Relaxed structures from a DFT study of Ag on Sr's site in SrTiO3 (Pm-3m)

They can include metastable forms and reference structures, such as a clean host or a free molecule. Learned potentials proposed many of the starting structures, and made any amorphous part.

A periodic cell (1 Ag, 36 O, 11 Sr and 12 Ti atoms, charge -1), relaxed in HSE06 with forces of up to 0.14 eV/Å left:
60
Lattice="3.9067 7.8133 3.9067 3.9067 3.9067 -7.8133 -3.9067 7.8133 -3.9067" pbc="T T T"
O 1.905 11.718 -9.794
Sr 0.011 7.81 -7.818
O 1.985 9.824 -7.809
Sr 0.007 11.723 -7.82
O 1.918 13.614 -7.808
O 5.745 11.718 -5.953
Ti 1.985 5.836 -5.891
O 3.904 5.969 -5.859
O 1.864 7.817 -5.913
Ti -1.949 9.745 -5.862
Ti 1.973 9.755 -5.883
O -0.002 9.858 -5.898
Ti 1.98 13.68 -5.875
O 3.907 13.758 -5.898
O 1.866 15.627 -5.914
O 1.995 3.908 -5.757
O -1.837 7.813 -5.827
O 3.904 9.681 -5.827
O 2.036 11.722 -5.798
O 0 13.593 -5.823
O 3.903 17.471 -5.793
Sr 0.011 3.906 -3.905
O 1.98 5.933 -3.899
Ag -3.89 7.82 -3.904
Sr 0.012 7.812 -3.91
Sr 3.913 7.82 -3.91
O 1.918 9.704 -3.901
O 5.857 9.795 -3.9
O -1.887 9.861 -3.904
Sr 0.015 11.728 -3.91
Sr 3.919 11.726 -3.916
O 5.791 13.648 -3.898
O 1.994 13.733 -3.903
O 1.919 17.514 -3.901
O 1.879 3.909 -2.016
Ti -1.957 5.906 -1.992
O -0.004 5.939 -1.979
Ti 1.965 5.852 -1.966
Ti -1.95 9.794 -1.983
Ti 1.969 9.771 -1.966
O 3.903 9.846 -1.98
Ti 5.898 9.783 -1.974
O 1.881 11.716 -2.013
O 0.001 13.716 -2.021
Ti 1.965 13.689 -1.952
O -1.87 3.903 -1.881
O 2.032 7.814 -1.879
O 0 9.691 -1.913
O -1.873 11.718 -1.882
O 3.905 13.59 -1.918
Sr 0.013 3.916 -0.003
O 1.915 5.792 0.004
Sr -0.002 7.819 -0.018
Sr 3.919 7.819 -0.003
O 1.985 9.833 0.007
Sr 0.012 11.729 -0.005
O 1.955 13.575 0.001
Ti 1.99 5.912 1.961
O 3.908 9.717 1.96
Ti 1.994 9.786 1.956

A periodic cell (1 Ag, 36 O, 11 Sr and 12 Ti atoms, net moment 1 μB), relaxed in HSE06 with forces of up to 0.18 eV/Å left:
60
Lattice="3.9067 7.8133 3.9067 3.9067 3.9067 -7.8133 -3.9067 7.8133 -3.9067" pbc="T T T"
Ag 0.253 11.946 -11.426
O 1.963 7.82 -9.704
O -0.027 9.703 -9.656
O 2.051 9.881 -7.874
O 1.825 13.572 -7.873
Sr 0.006 7.815 -7.779
Sr 3.953 7.814 -7.766
Sr 0.03 11.743 -7.801
Sr 3.941 15.64 -7.75
O 3.906 5.781 -6.084
O 1.98 7.793 -5.991
O -0.006 9.753 -6.014
O 3.883 13.677 -5.994
O 1.919 15.601 -5.967
O 1.896 3.885 -5.768
O -0.001 5.859 -5.779
Ti 1.902 5.879 -5.813
O -1.948 7.794 -5.803
O 5.816 7.796 -5.796
Ti -1.893 9.803 -5.806
Ti 2.002 9.797 -5.813
O 3.895 9.767 -5.802
Ti 5.914 9.823 -5.763
O 1.947 11.705 -5.813
O -0.022 13.65 -5.793
Ti 5.936 13.625 -5.765
Ti 2.01 13.713 -5.812
O 2.071 5.947 -3.972
O 1.848 9.683 -3.952
O -1.773 9.927 -3.955
Sr 0.022 3.896 -3.877
Sr 0.016 7.838 -3.868
O 5.899 9.799 -3.933
Sr 3.912 11.73 -3.853
Sr 0.063 11.757 -3.9
O 5.688 13.604 -3.946
O 2.04 13.737 -3.941
Sr 3.92 7.852 -3.845
O -2.04 7.82 -2.16
O 1.918 3.902 -2.099
O -0.03 5.898 -2.089
O 3.878 9.752 -2.062
O 1.934 11.7 -2.062
O -0.019 13.625 -2.09
O -0.02 1.953 -1.861
Ti -1.905 5.794 -1.91
Ti 2.009 5.887 -1.887
O 1.948 7.804 -1.913
O -0.028 9.729 -1.859
Ti -1.872 9.848 -1.897
Ti 2.024 9.799 -1.886
Ti 5.935 9.818 -1.901
Ti 1.918 13.725 -1.863
O 1.855 5.771 -0.046
Sr 0.046 7.818 0.046
Sr 3.951 7.828 0.046
O 5.743 9.666 -0.024
O 2.043 9.835 -0.024
O 1.866 13.538 -0.037
O 1.908 7.8 1.822

A periodic cell (1 Ag, 36 O, 11 Sr and 12 Ti atoms, charge +1, net moment 2 μB), relaxed in HSE06 with forces of up to 0.12 eV/Å left:
60
Lattice="3.9067 7.8133 3.9067 3.9067 3.9067 -7.8133 -3.9067 7.8133 -3.9067" pbc="T T T"
Ti 1.95 13.658 -9.753
O 2.177 5.781 -7.798
Sr 0.012 7.833 -7.843
O -1.838 9.735 -7.773
O 1.879 9.75 -7.789
Sr 0.026 11.724 -7.848
O 2.078 13.676 -7.804
O 0.002 5.963 -5.965
O 2.058 7.8 -5.865
O 5.764 7.799 -5.895
Ti -1.822 9.826 -5.927
Ti 2.041 9.774 -5.91
O 3.933 9.896 -5.936
O 1.853 11.709 -5.855
Ti 1.893 13.688 -5.863
Ti 5.74 13.736 -5.945
O 3.916 17.599 -5.892
Ti 2.018 5.847 -5.834
O 2.051 15.6 -5.833
O 5.764 15.586 -5.825
O -0.005 9.64 -5.73
O 3.927 13.535 -5.726
O 3.91 5.803 -5.649
O -1.823 5.787 -3.888
O 1.85 5.839 -3.887
Sr -0.021 7.797 -3.918
Sr 3.916 7.809 -3.908
O -2.182 9.678 -3.894
O 5.76 9.688 -3.892
O 2.063 9.762 -3.9
Sr 0.052 11.736 -3.91
Sr 3.959 11.713 -3.9
O 1.877 13.682 -3.889
O -0.022 9.843 -2.092
Ti -2.003 5.924 -2.021
Ti 1.906 5.89 -1.959
O 3.912 5.938 -2.033
O 1.863 7.806 -1.961
Ti 1.981 9.763 -2.026
Ti 5.901 9.8 -2.035
Ti 1.961 13.642 -1.962
O 2.063 3.888 -1.9
O 0.011 5.762 -1.856
O -1.84 7.789 -1.886
O 3.905 9.669 -1.853
O 2.061 11.703 -1.941
O 5.746 11.695 -1.887
O 0.01 13.463 -1.913
O 1.741 15.614 -1.875
Sr 3.917 11.749 -0.054
Sr 0 3.931 -0.016
O 2.039 5.901 0.015
Sr -0.02 7.798 -0.04
Sr 3.926 7.827 -0.039
O 1.829 9.729 0.013
Sr -0.024 11.736 -0.029
O 3.909 9.882 1.834
Ti 2.035 5.816 1.937
O 2.2 7.803 2.045
Ag 3.904 8.359 3.355

A periodic cell (1 Ag, 36 O, 11 Sr and 12 Ti atoms, charge +3), relaxed in DD-RSH-CAM with forces of up to 0.17 eV/Å left:
60
Lattice="3.9067 7.8133 3.9067 3.9067 3.9067 -7.8133 -3.9067 7.8133 -3.9067" pbc="T T T"
O 0.619 12.344 -10.327
Ti 1.957 9.542 -9.758
O 1.984 15.624 -9.583
O 0.083 9.636 -9.542
O 1.877 13.434 -7.933
O 2.115 9.863 -7.824
Sr -0.045 11.716 -7.788
O 3.957 5.784 -6.072
O 0.05 9.773 -5.96
O 3.981 13.661 -6.022
O 1.976 15.591 -6.031
Ti 1.798 5.846 -5.921
O 2.058 7.788 -5.879
Ti 1.985 9.793 -5.902
Ti 1.923 13.68 -5.859
Ti 5.797 13.683 -5.897
O -1.859 7.791 -5.832
Ti -1.877 9.764 -5.752
O 2.035 11.684 -5.798
O 0.025 13.604 -5.811
O 1.926 3.918 -5.705
O -0.005 5.846 -5.726
O 4.014 9.791 -5.703
Ag 7.337 11.798 -4.311
Sr 0.089 7.832 -3.956
Sr 0.134 11.769 -3.958
O 2.07 13.705 -3.962
O 2.03 5.923 -3.871
Sr 3.861 7.806 -3.857
O 1.907 9.714 -3.874
O -1.639 9.927 -3.886
O 6.25 10.057 -3.867
Sr 3.852 11.711 -3.887
O 5.623 13.671 -3.872
Sr 3.828 15.605 -3.852
O 3.976 9.749 -2.084
O 0.061 13.594 -2.096
O 1.816 3.875 -1.998
Ti 1.932 5.901 -2.022
O -0.045 6.056 -2.009
Ti 2.049 9.779 -1.992
Ti -1.803 9.903 -1.955
O -1.772 3.862 -1.898
O 2.056 7.79 -1.871
Ti 5.933 9.835 -1.875
O 1.973 11.667 -1.934
Ti 1.885 13.74 -1.869
O 0.007 9.62 -1.825
O 0.036 1.734 -1.506
Sr 3.946 11.725 -0.054
Sr 0.033 3.878 -0.001
Sr 0.038 7.8 0.003
Sr 3.967 7.804 -0.041
O 5.761 9.694 0.02
Sr 0.011 11.796 0.01
O 1.89 5.805 0.062
O 2.181 9.749 0.087
O 1.89 13.635 0.07
Ti 1.962 5.81 1.888
O 2.119 7.798 1.999

A periodic cell (1 Ag, 36 O, 11 Sr and 12 Ti atoms, charge +2, net moment 1 μB), relaxed in DD-RSH-CAM with forces of up to 0.12 eV/Å left:
60
Lattice="3.9067 7.8133 3.9067 3.9067 3.9067 -7.8133 -3.9067 7.8133 -3.9067" pbc="T T T"
O 1.936 7.79 -9.7
Ti 2 13.635 -9.633
Sr 0.011 7.859 -7.83
O -1.93 9.729 -7.799
O 1.938 9.81 -7.808
Sr 0.024 11.732 -7.82
O 2.024 13.643 -7.8
Ti -1.832 9.763 -5.982
Ti 5.75 13.778 -5.959
O 1.996 7.754 -5.923
Ti 2.036 9.822 -5.915
O 3.924 9.805 -5.9
O 0.012 13.674 -5.895
O 1.978 15.597 -5.869
O 3.919 17.557 -5.851
Ti 2.06 5.873 -5.784
O 0.003 9.708 -5.842
O 1.938 11.698 -5.816
O 3.926 13.626 -5.781
Ti 1.909 13.736 -5.807
O 3.911 5.832 -5.72
O -2.007 7.831 -5.74
O -1.868 5.759 -3.883
O 1.902 5.833 -3.892
Sr 0.048 7.811 -3.929
Sr 3.899 7.837 -3.873
O 1.98 9.718 -3.905
O 5.806 9.701 -3.915
O -2.017 9.765 -3.9
Sr 3.943 11.738 -3.909
Sr 0.103 11.751 -3.919
O 5.996 13.555 -3.926
O 1.907 13.723 -3.885
Ti 5.897 9.831 -2.052
Ti -1.996 5.927 -2.025
O -1.884 7.821 -1.983
O -0.012 9.798 -1.987
Ti 1.987 9.78 -2.021
O 1.988 11.712 -1.987
O 3.893 13.699 -2.015
O 1.962 3.852 -1.877
O 0.018 5.828 -1.911
Ti 1.912 5.875 -1.926
O 1.927 7.795 -1.939
O 3.897 9.724 -1.923
O 5.802 11.681 -1.908
O -0.018 13.581 -1.938
Ti 2.009 13.694 -1.936
Sr -0.006 7.782 -0.054
Sr 3.92 11.767 -0.089
Sr -0.03 3.932 -0.03
O 1.991 5.891 0.02
Sr 3.908 7.831 -0.037
O 1.913 9.778 0.019
Sr 0.022 11.782 -0.035
O 1.92 3.861 1.883
Ti 2.027 5.741 1.929
O 3.882 9.741 1.938
O 2.031 7.812 1.98
Ag 3.69 8.114 3.496

A periodic cell (1 Ag, 36 O, 11 Sr and 12 Ti atoms, charge +1), relaxed in DD-RSH-CAM with forces of up to 0.10 eV/Å left:
60
Lattice="3.9067 7.8133 3.9067 3.9067 3.9067 -7.8133 -3.9067 7.8133 -3.9067" pbc="T T T"
O 0.01 9.799 -9.796
Ti 1.939 13.638 -9.711
O 2.349 5.711 -7.794
Sr 0.02 7.844 -7.843
O -1.814 9.707 -7.788
O 1.879 9.761 -7.772
Sr 0.038 11.715 -7.805
Sr 3.879 11.702 -7.835
O 2.116 13.673 -7.801
Sr 3.891 15.632 -7.824
Ti -1.941 9.865 -5.971
O 2.062 7.782 -5.892
O 5.737 7.782 -5.919
Ti 2.013 9.774 -5.896
O 3.93 9.903 -5.917
Ti 2.048 5.853 -5.79
O 1.853 11.703 -5.837
Ti 1.946 13.696 -5.835
O 2.07 15.59 -5.847
O 5.724 15.6 -5.791
O -0.069 9.621 -5.719
O 3.984 13.512 -5.699
O 3.905 5.802 -5.558
O -1.827 5.774 -3.883
O 1.844 5.848 -3.881
Sr -0.043 7.81 -3.932
Sr 3.929 7.816 -3.892
O -2.357 9.613 -3.895
O 2.043 9.739 -3.901
O 5.773 9.671 -3.891
Sr 0.06 11.724 -3.937
Sr 3.99 11.714 -3.92
O 1.88 13.71 -3.877
O -0.062 9.836 -2.144
O 3.892 13.795 -2.063
Ti -2.004 5.925 -2.022
O 3.938 5.944 -2.027
O 1.873 7.805 -1.963
Ti 1.983 9.748 -2.031
Ti 5.92 9.815 -2.038
O 2.066 11.698 -1.966
Ti 1.944 13.606 -1.959
O 2.095 3.899 -1.877
O 0.023 5.765 -1.855
Ti 1.916 5.897 -1.942
O -1.844 7.784 -1.877
O 3.891 9.664 -1.867
O 5.74 11.694 -1.888
O 0.003 13.381 -1.931
O 1.569 15.61 -1.807
Sr 3.93 7.834 -0.059
Sr 3.923 11.78 -0.09
Sr -0.012 3.952 -0.027
O 2.026 5.93 0.031
O 1.773 9.73 -0.005
O 3.9 10.058 1.637
Ti 1.953 9.872 1.828
Ti 2.045 5.775 1.943
O 2.349 7.798 2.097
Ag 3.904 8.394 3.318

A periodic cell (1 Ag, 36 O, 11 Sr and 12 Ti atoms, net moment 1 μB), relaxed in DD-RSH-CAM with forces of up to 0.12 eV/Å left:
60
Lattice="3.9067 7.8133 3.9067 3.9067 3.9067 -7.8133 -3.9067 7.8133 -3.9067" pbc="T T T"
O 1.887 11.732 -9.749
Ti 1.998 9.754 -9.645
O 1.883 5.946 -7.829
Sr 0.042 7.815 -7.801
O 1.953 9.741 -7.818
Sr 0.029 11.72 -7.808
O 1.922 13.701 -7.819
O 1.938 3.917 -5.853
O -1.919 7.823 -5.893
Ti -1.909 9.729 -5.854
O -0.038 9.821 -5.887
O 1.974 11.728 -5.899
O 5.755 11.739 -5.874
Ti 2.015 13.68 -5.92
O 3.872 13.733 -5.886
Ti 2.034 5.852 -5.848
O 3.872 5.954 -5.842
O 1.868 7.829 -5.83
O 3.867 9.727 -5.846
Ti 2.012 9.769 -5.79
O 1.88 15.629 -5.845
O 3.88 17.521 -5.822
Sr 0.089 3.853 -3.898
O 1.94 5.851 -3.917
Ag -3.656 7.649 -3.895
Sr 0.056 7.798 -3.903
Sr 3.954 7.808 -3.896
O 5.825 9.728 -3.912
O -1.928 9.803 -3.912
O 1.913 9.823 -3.912
Sr 0.02 11.697 -3.918
Sr 4.007 11.708 -3.902
O 1.954 13.656 -3.92
Ti 2.004 13.647 -2.08
O -0.053 5.921 -2.011
O 1.964 7.84 -1.986
Ti -1.91 9.75 -1.992
O 3.869 9.821 -1.971
Ti 5.93 9.787 -1.965
O -1.934 11.739 -1.98
O -0.033 13.72 -2.012
O 1.885 3.929 -1.948
Ti 2.003 5.833 -1.94
O 3.869 5.822 -1.942
O -0.038 9.743 -1.949
Ti 2.006 9.743 -1.901
O 1.878 11.764 -1.89
O 3.85 13.639 -1.921
Sr 0.064 3.879 0.034
O 1.9 5.892 -0.017
Sr 0.062 7.816 0.023
Sr 3.941 7.822 0.002
O 1.943 9.746 -0.016
O 5.829 9.786 -0.008
Sr 0.027 11.706 0.001
O 1.851 13.75 -0.007
O 3.879 9.771 1.927
O 1.971 11.76 1.866
Ti 2.025 5.864 1.977
Ti 2.033 9.732 2.009

A periodic cell (1 Ag, 36 O, 11 Sr and 12 Ti atoms, charge -1), relaxed in DD-RSH-CAM with forces of up to 0.11 eV/Å left:
60
Lattice="3.9067 7.8133 3.9067 3.9067 3.9067 -7.8133 -3.9067 7.8133 -3.9067" pbc="T T T"
O 1.956 11.711 -9.751
Sr 0.019 7.816 -7.819
O 1.971 9.785 -7.807
Sr 0.013 11.726 -7.82
O 1.937 13.658 -7.808
Ti 1.983 5.839 -5.889
O -1.886 7.816 -5.862
O 1.91 7.816 -5.873
Ti -1.951 9.749 -5.861
O -0.002 9.812 -5.881
Ti 1.972 9.76 -5.879
O 5.786 11.711 -5.92
Ti 1.975 13.681 -5.873
O 3.902 13.717 -5.879
O 1.911 15.63 -5.875
O 1.958 3.909 -5.791
O 3.904 5.927 -5.841
O 3.902 9.724 -5.845
O 1.998 11.724 -5.833
O -0.002 13.639 -5.839
O 3.902 17.515 -5.811
Sr 0.011 3.907 -3.91
O 1.967 5.896 -3.898
Ag -3.893 7.82 -3.904
Sr 0.011 7.814 -3.92
Sr 3.923 7.822 -3.912
O 1.939 9.741 -3.897
O -1.905 9.822 -3.902
O 5.842 9.76 -3.901
Sr 0.013 11.729 -3.917
Sr 3.923 11.728 -3.914
O 1.98 13.7 -3.9
O 5.814 13.68 -3.899
O 1.944 17.553 -3.899
O 1.926 3.909 -1.986
Ti -1.958 5.895 -1.985
O -0.005 5.885 -1.967
Ti 1.965 5.854 -1.962
Ti -1.953 9.785 -1.983
Ti 1.967 9.776 -1.96
O 3.902 9.802 -1.957
Ti 5.893 9.786 -1.973
O 1.919 11.722 -1.981
O -0.003 13.676 -2.003
O -1.919 3.893 -1.92
O 1.986 7.817 -1.918
O -0.003 9.736 -1.937
O -1.916 11.71 -1.923
O 3.904 13.636 -1.934
Ti 1.964 13.691 -1.95
Sr 0.016 3.918 -0.007
O 1.929 5.826 0.005
Sr 0.004 7.822 -0.019
Sr 3.918 7.819 -0.009
O 1.961 9.798 0.009
Sr 0.012 11.729 -0.012
O 1.971 13.617 0.006
O 3.906 9.762 1.933
Ti 1.988 5.899 1.961
Ti 1.988 9.777 1.956

A periodic cell (1 Ag, 36 O, 11 Sr and 12 Ti atoms, charge +1, net moment 2 μB), relaxed in DD-RSH-CAM with forces of up to 0.16 eV/Å left:
60
Lattice="3.9067 7.8133 3.9067 3.9067 3.9067 -7.8133 -3.9067 7.8133 -3.9067" pbc="T T T"
O 1.933 7.788 -9.714
O 0.016 9.748 -9.74
O 2.078 5.766 -7.834
Sr -0.032 7.872 -7.831
O -1.934 9.743 -7.76
O 1.936 9.778 -7.787
Sr 0.023 11.73 -7.849
O 2.013 13.655 -7.774
Ti 5.747 13.774 -5.963
O 2.013 7.763 -5.909
Ti -1.835 9.787 -5.897
Ti 2.031 9.814 -5.929
O 3.926 9.835 -5.891
Ti 1.902 13.713 -5.916
Ti 2.021 5.878 -5.777
O 5.807 7.81 -5.834
O 0.005 9.703 -5.809
O 1.914 11.692 -5.825
O 3.931 13.609 -5.783
O 2.002 15.598 -5.836
O 3.913 5.823 -5.749
O -1.855 5.788 -3.875
O 1.912 5.86 -3.898
Sr 0.011 7.821 -3.941
Sr 3.923 7.825 -3.902
O 2.003 9.714 -3.892
O 5.809 9.722 -3.884
O -1.968 9.782 -3.875
Sr 0.054 11.726 -3.94
Sr 3.931 11.743 -3.917
O 1.91 13.667 -3.873
Ti -2.007 5.909 -2.045
O 3.915 5.882 -1.982
Ti -1.944 9.716 -2.034
O -0.009 9.798 -1.981
Ti 1.98 9.792 -2.027
Ti 5.88 9.824 -2.028
O 2.004 11.681 -1.959
Ti 1.982 13.724 -2.005
O 3.926 13.688 -2.014
O 1.975 3.877 -1.933
O 0.024 5.808 -1.893
Ti 1.906 5.887 -1.928
O -1.865 7.798 -1.917
O 1.91 7.783 -1.927
O 3.908 9.704 -1.905
O 5.804 11.689 -1.884
O -0.006 13.57 -1.923
O 1.939 15.605 -1.927
Sr -0.039 7.814 -0.085
Sr -0.015 11.751 -0.071
Sr 3.92 11.772 -0.083
Sr 0.002 3.915 -0.029
O 1.999 5.87 0.036
Sr 3.932 7.831 -0.044
O 1.917 9.756 0.029
Ti 2.019 5.747 1.942
O 2.063 7.829 2.007
O 3.891 9.754 1.967
Ag 3.723 8.143 3.538

A periodic cell (36 O, 12 Sr and 12 Ti atoms), relaxed in DD-RSH-CAM with forces of up to 0.17 eV/Å left:
60
Lattice="3.9067 7.8133 3.9067 3.9067 3.9067 -7.8133 -3.9067 7.8133 -3.9067" pbc="T T T"
O 1.968 5.845 -7.804
Sr -0.003 7.83 -7.826
O 1.93 9.763 -7.81
Sr -0.002 11.735 -7.816
O 1.975 13.656 -7.822
Ti 1.967 5.893 -5.886
O 1.96 7.799 -5.87
O 5.836 7.802 -5.852
Ti -1.946 9.782 -5.867
Ti 1.965 9.796 -5.887
O 3.896 9.773 -5.878
Ti 1.938 13.703 -5.862
O 1.967 15.61 -5.866
O 3.907 17.589 -5.876
O 3.897 5.839 -5.836
O -0.01 9.743 -5.837
O 1.935 11.702 -5.849
O 3.909 13.648 -5.843
O 5.845 15.621 -5.842
O -1.936 5.844 -3.906
O 1.934 5.861 -3.9
Sr 0.007 7.83 -3.926
Sr 3.91 7.832 -3.92
O -1.975 9.771 -3.907
O 1.968 9.756 -3.894
O 5.836 9.771 -3.903
Sr -0.007 11.734 -3.919
Sr 3.912 11.744 -3.925
O 1.929 13.673 -3.91
O 1.963 17.557 -3.902
O 1.962 3.899 -1.961
Ti -1.958 5.88 -1.976
Ti 1.938 5.875 -1.968
O 3.913 5.87 -1.975
O -1.942 7.804 -1.963
Ti -1.944 9.782 -1.956
O -0.008 9.775 -1.968
Ti 1.963 9.784 -1.985
Ti 5.861 9.801 -1.966
O 1.96 11.713 -1.958
Ti 1.966 13.692 -1.961
O 3.894 13.678 -1.972
O 0.002 5.841 -1.933
O 1.934 7.806 -1.939
O 3.899 9.742 -1.933
O 5.839 11.707 -1.94
O -0.007 13.651 -1.933
O 1.927 15.616 -1.946
Sr 0.005 0.025 -0.014
Sr 0.011 3.917 -0.016
O 1.971 5.846 0.004
Sr 0 7.83 -0.01
Sr 3.897 7.831 -0.013
O 1.93 9.771 0.014
Sr -0.005 11.735 -0.009
Sr 3.91 11.731 -0.017
Ti 1.969 5.877 1.936
Ti 1.944 9.79 1.925
O 3.901 9.777 1.934
O 1.966 7.804 1.951

A periodic cell (1 Ag, 36 O, 11 Sr and 12 Ti atoms, charge +2, net moment 3 μB), relaxed in HSE06:
60
Lattice="3.9067 7.8133 3.9067 3.9067 3.9067 -7.8133 -3.9067 7.8133 -3.9067" pbc="T T T"
O 1.937 7.787 -9.698
Ti 1.997 13.639 -9.648
O 2.106 5.735 -7.824
Sr 3.879 7.828 -7.839
Sr 0.017 7.855 -7.83
O -1.926 9.721 -7.793
O 1.934 9.81 -7.809
Sr 0.025 11.732 -7.821
O 2.037 13.647 -7.805
Ti -1.838 9.773 -5.966
Ti 5.75 13.774 -5.961
O 1.995 7.765 -5.922
Ti 2.038 9.824 -5.917
O 3.928 9.813 -5.901
O 0.009 13.671 -5.904
O 1.984 15.592 -5.868
O 3.919 17.548 -5.852
Ti 2.055 5.881 -5.791
O -0.002 9.702 -5.828
O 1.929 11.701 -5.817
O 3.926 13.611 -5.775
Ti 1.901 13.734 -5.805
O 3.913 5.835 -5.712
O -2.038 7.826 -5.711
O 1.898 5.826 -3.894
Sr 0.035 7.82 -3.923
Sr 3.909 7.834 -3.878
O -2.046 9.748 -3.903
O 1.993 9.717 -3.908
O 5.812 9.689 -3.913
Sr 0.087 11.74 -3.917
Sr 3.95 11.735 -3.912
O 1.901 13.728 -3.885
Ti -1.996 5.924 -2.026
O -1.893 7.818 -1.986
O -0.012 9.792 -2.004
Ti 1.994 9.785 -2.031
Ti 5.901 9.836 -2.049
O 1.991 11.707 -1.985
O 3.896 13.707 -2.023
O 1.961 3.851 -1.863
O 0.014 5.828 -1.902
Ti 1.905 5.889 -1.928
O 1.927 7.792 -1.944
O 3.901 9.719 -1.917
O 5.804 11.682 -1.908
O -0.009 13.568 -1.931
Ti 2.005 13.689 -1.934
Sr 3.926 11.756 -0.072
O 1.996 5.906 0.018
Sr -0.005 7.795 -0.041
Sr 3.907 7.837 -0.035
O 1.9 9.769 0.016
Sr 0.011 11.769 -0.035
O 2.044 13.557 0.02
O 1.918 3.865 1.868
Ti 2.034 5.759 1.924
O 3.888 9.75 1.921
O 2.065 7.811 2.005
Ag 3.697 8.176 3.447

A periodic cell (1 Ag, 36 O, 11 Sr and 12 Ti atoms, charge +1, net moment 2 μB), relaxed in HSE06 with forces of up to 0.13 eV/Å left:
60
Lattice="3.9067 7.8133 3.9067 3.9067 3.9067 -7.8133 -3.9067 7.8133 -3.9067" pbc="T T T"
O 1.938 7.782 -9.701
O 0.016 9.741 -9.744
O 2.103 5.745 -7.818
Sr -0.021 7.862 -7.832
O -1.928 9.73 -7.767
O 1.936 9.781 -7.79
Sr 0.02 11.732 -7.847
O 2.022 13.653 -7.78
Ti 5.753 13.764 -5.958
O 2.014 7.773 -5.912
Ti -1.842 9.796 -5.905
Ti 2.033 9.816 -5.935
O 3.933 9.84 -5.889
Ti 1.897 13.715 -5.915
O 1.907 3.876 -5.784
Ti 2.011 5.884 -5.787
O 5.811 7.811 -5.836
O 0.005 9.7 -5.806
O 1.914 11.696 -5.82
O 3.934 13.597 -5.772
O 2.002 15.597 -5.838
O 3.92 5.83 -5.738
O -1.856 5.772 -3.878
O 1.908 5.864 -3.899
Sr 0 7.82 -3.937
Sr 3.921 7.823 -3.9
O 2 9.712 -3.898
O 5.816 9.726 -3.885
O -1.988 9.777 -3.877
Sr 0.048 11.726 -3.937
Sr 3.932 11.738 -3.915
O 1.915 13.677 -3.876
Ti -2.007 5.908 -2.048
O 3.911 5.876 -1.983
Ti -1.954 9.714 -2.03
O -0.004 9.798 -1.986
Ti 1.975 9.796 -2.034
Ti 5.879 9.827 -2.025
O 2.005 11.685 -1.957
Ti 1.971 13.718 -2.003
O 3.929 13.696 -2.022
O -0.001 1.948 -1.948
O 1.973 3.88 -1.937
O 0.018 5.813 -1.894
Ti 1.9 5.896 -1.93
O -1.873 7.795 -1.916
O 1.914 7.787 -1.928
O 3.912 9.706 -1.908
O 0.004 13.56 -1.923
O 1.907 15.605 -1.898
Sr -0.035 7.819 -0.072
Sr -0.021 11.744 -0.064
Sr 3.921 11.759 -0.069
Sr 0 3.912 -0.03
O 1.998 5.873 0.03
Sr 3.925 7.836 -0.042
O 1.917 9.75 0.029
Ti 2.019 5.759 1.94
O 2.094 7.818 2.02
Ag 3.715 8.191 3.477

A periodic cell (1 Ag, 36 O, 11 Sr and 12 Ti atoms, net moment 1 μB), relaxed in HSE06:
60
Lattice="3.9067 7.8133 3.9067 3.9067 3.9067 -7.8133 -3.9067 7.8133 -3.9067" pbc="T T T"
Ag 0.262 11.782 -11.347
O 1.954 7.814 -9.728
O -0.015 9.731 -9.713
Ti 2 13.77 -9.716
O 2.009 9.86 -7.866
O 1.874 13.578 -7.867
Sr 0.011 7.816 -7.765
Sr 3.95 7.804 -7.765
Sr 0.023 11.735 -7.776
Sr 3.943 15.646 -7.764
O 3.902 5.815 -5.996
O 1.958 7.8 -5.969
O -0.011 9.763 -5.962
O 3.888 13.676 -5.953
O 1.93 15.606 -5.966
O -1.941 7.807 -5.851
O -0.015 5.854 -5.823
Ti 1.955 5.877 -5.82
O 5.836 7.809 -5.807
Ti -1.909 9.793 -5.804
Ti 2.002 9.802 -5.807
O 3.895 9.762 -5.834
Ti 5.925 9.824 -5.775
O 1.944 11.709 -5.827
Ti 5.941 13.618 -5.774
Ti 2.02 13.709 -5.814
O 2.013 5.933 -3.957
Sr 0.039 3.906 -3.883
Sr 0.031 7.833 -3.881
O 1.884 9.697 -3.945
O 5.875 9.801 -3.94
O -1.854 9.888 -3.948
Sr 3.928 11.739 -3.85
Sr 0.054 11.75 -3.9
O 5.742 13.632 -3.947
O 2.001 13.725 -3.94
Sr 3.912 7.853 -3.849
O 1.922 3.905 -2.073
O -2.026 7.813 -2.127
O -0.017 13.637 -2.075
O -0.038 5.903 -2.048
O 3.883 9.759 -2.028
O 1.925 11.703 -2.036
O -0.016 1.975 -1.946
Ti -1.902 5.762 -1.902
O 3.886 5.842 -1.926
Ti 2.007 5.887 -1.891
O 1.95 7.801 -1.922
O -0.035 9.717 -1.914
Ti 2.003 9.798 -1.891
Ti 5.914 9.813 -1.907
O 5.799 11.704 -1.888
Ti 1.946 13.73 -1.885
O 1.88 5.785 -0.037
Sr 3.955 7.834 0.04
O 5.792 9.688 -0.04
O 1.992 9.824 -0.029
O 1.88 13.593 -0.029
Sr 0.052 7.822 0.051
O 1.911 7.81 1.827
